{"formula": "ordered Sc₀.₅Ga₀.₂₅Al₀.₂₅N", "sg": "I4̄, tetragonal", "case": "neutral point defect v_Ga, 32-atom host supercell", "xc": "DFT (r2SCAN)", "largest spin moment on one atom [μB]": 0.182}
{"formula": "ilmenite-type NiTiO₃", "case": "(0001) face, 4.5-Å-thick slab", "xc": "DFT (PBE)", "remark": "not the ground state", "largest spin moment on one atom [μB]": 1.528}
{"formula": "HgCr₂S₄", "sg": "I4₁/amd, tetragonal", "xc": "BLYP", "largest spin moment on one atom [μB]": 2.813, "lab value": "HgCr2S4 (Fd-3m): ordered moment 2.7 μB (for Cr, give or take 0.1, at 1.5 K, by neutron diffraction, on a powder)"}
{"formula": "CrF₂", "sg": "P2₁/c, monoclinic", "case": "(010) face, 9.3-Å-thick slab", "xc": "DFT (PBEsol)", "largest spin moment on one atom [μB]": 3.070}